Computed values

Within DFT-PBEsol, akimotoite (magnesium metasilicate) (R3̄) (-1.5% uniaxial strain along [1-100]) (remark: without LO-TO splitting) is found to have a top zone-centre optical mode of 784 cm-1. In experiments on unstrained MgSiO3 (R-3), the highest zone-centre phonon is 802 cm⁻¹ (powder, 293 K, Raman spectroscopy).
Within DFT-HSE06, KGdTe2 (R-3m) (+1.6% uniaxial strain along [0001], other dimensions held) (remark: without LO-TO splitting) is found to have a top zone-centre optical mode of 149 cm-1.
Cd₅CuPd₂ (Cmmm) was studied in PET-OMat-S (machine-learned potential) (remark: doubtful: it relaxed to a cell whose proportions differ from the given one's by over 8%; without LO-TO splitting), where its top zone-centre optical mode equals 177 cm-1.
Within DFT-PBEsol, Al₂Ir₃Mn₃Ta₃Tl (Imm2) (-2.25% biaxial strain in the (001) plane, other dimensions held) (remark: without LO-TO splitting) is found to have a top zone-centre optical mode of 353 cm-1.
Within DFT-HSE06, AlIrMnTa (F4̄3m) (remark: without LO-TO splitting) is found to have a top zone-centre optical mode of 322 cm-1.
Within DFT-r2SCAN, L12 InPt₃ (Pm3̄m) (+1.6% biaxial strain in the (111) plane, other dimensions held) (remark: without LO-TO splitting) is found to have a top zone-centre optical mode of 168 cm-1.
Within DFT-HSE06, IrNiSn₄ (P4/mmm) (remark: without LO-TO splitting) is found to have a top zone-centre optical mode of 193 cm-1.
Within PET-MAD-S 1.6 (machine-learned potential), Cl₂CsF₂In (P4/mmm) (remark: without LO-TO splitting) is found to have a top zone-centre optical mode of 480 cm-1.
Within DFT-PBEsol, AlCu₃Y₂ (Cm) (remark: without LO-TO splitting) is found to have a top zone-centre optical mode of 305 cm-1.
Within GFN1-xTB (tight binding), trinickel silicide (Pm3̄m) (-1% uniaxial strain along [110]) (remark: without LO-TO splitting) is found to have a top zone-centre optical mode of 162 cm-1.
Al₉Nb₂W (Fmmm) was studied in PET-MAD-S 1.6 (machine-learned potential) (remark: without LO-TO splitting), where its top zone-centre optical mode equals 390 cm-1.
Within DFT-r2SCAN, CuOSc₂Zr (P4/mmm) (remark: without LO-TO splitting) is found to have a top zone-centre optical mode of 552 cm-1.
Within DFT-PBEsol, YNbO4 (I41/amd) (remark: without LO-TO splitting) is found to have a top zone-centre optical mode of 896 cm-1. In experiments on YNbO4 (M fergusonite (monoclinic), C2/c), the highest zone-centre phonon is 815 cm⁻¹ (powder, Raman-active modes only, Raman spectroscopy).
C54 TiGe2 (Fddd) was studied in DFT-HSE06 (remark: without LO-TO splitting), where its top zone-centre optical mode equals 323 cm-1.
Ga₇InS₂Se₆ (P3m1) (at 2 GPa) was studied in PET-OMAD-S+D3(BJ) (machine-learned potential) (remark: without LO-TO splitting), where its top zone-centre optical mode equals 336 cm-1.
Within DFT-HSE06, Hf₂NTi (Cmmm) (remark: without LO-TO splitting) is found to have a top zone-centre optical mode of 681 cm-1.
Within DFT-PBEsol, CCdTi₂ (R3m) (remark: without LO-TO splitting) is found to have a top zone-centre optical mode of 660 cm-1.
Ir₂Ni (P3̄m1) (+1% uniaxial strain along [11-20]) was studied in DFT-PBEsol (remark: without LO-TO splitting), where its top zone-centre optical mode equals 267 cm-1.
Within PET-OMat-S (machine-learned potential), cubic barium fluoride (-1.6% biaxial strain in the (110) plane) (remark: without LO-TO splitting) is found to have a top zone-centre optical mode of 248 cm-1. Measurements on unstrained BaF2 (fluorite, Fm-3m) find a highest zone-centre phonon of 240.9 cm⁻¹ (single crystal, 300 K, Raman spectroscopy).
BaCaZn2Ge2 (P-3m1) was studied in DFT-PBEsol (remark: without LO-TO splitting), where its top zone-centre optical mode equals 216 cm-1.
Na2SrSnCl6 (R3) was studied in PET-OMAD-S (machine-learned potential) (remark: without LO-TO splitting), where its top zone-centre optical mode equals 218 cm-1.
CrNi₄ (I4/m) was studied in DFT-PBEsol (remark: without LO-TO splitting), where its top zone-centre optical mode equals 292 cm-1.
Ba2HfS2Se2 (I4/mmm) (-1.2% biaxial strain in the (001) plane) was studied in SG4 (remark: without LO-TO splitting), where its top zone-centre optical mode equals 391 cm-1.
Al₂Bi₃GaH₃Rb₃ (R3) (+1% uniaxial strain along [1-100]) was studied in DFT-PBEsol (remark: without LO-TO splitting), where its top zone-centre optical mode equals 1553 cm-1.
Br₂Cl₄Cs₂Pb (I4/mmm) (on the lattice of Cs2GeCl4Br2) was studied in DFT (LDA) (remark: without LO-TO splitting), where its top zone-centre optical mode equals 253 cm-1.
Cu₇Si (Fm3̄m) (+1% uniaxial strain along [110], other dimensions held) was studied in GFN1-xTB (tight binding) (remark: without LO-TO splitting), where its top zone-centre optical mode equals 162 cm-1.
Within DFT-r2SCAN, MoN₂Zn (P6₃/mmc) (remark: without LO-TO splitting) is found to have a top zone-centre optical mode of 739 cm-1.
wolframite-type indium vanadate (P2/c) (+1.5% biaxial strain in the (100) plane, other dimensions held) was studied in DFT-PBEsol (remark: without LO-TO splitting), where its top zone-centre optical mode equals 783 cm-1. Experiment gives unstrained InVO4 (Cmcm) a highest zone-centre phonon of 918 cm⁻¹ (Raman).
Within PET-OMat-S+D3(BJ) (machine-learned potential), ClH₂I₃Lu₂ (P3m1) (remark: without LO-TO splitting) is found to have a top zone-centre optical mode of 1034 cm-1.
Within DFT-PBEsol, ordered Ga₀.₂₅Al₀.₇₅N (P3m1) (at 15 GPa) (remark: without LO-TO splitting) is found to have a top zone-centre optical mode of 865 cm-1.
Sc2Pd3Pt (R-3m) (on the lattice of Sc2Co3Pt) was studied in DFT-PBEsol (remark: without LO-TO splitting), where its top zone-centre optical mode equals 471 cm-1.
Within DFT-PBEsol, CuInSeSnTe₃ (P1) (remark: without LO-TO splitting) is found to have a top zone-centre optical mode of 201 cm-1.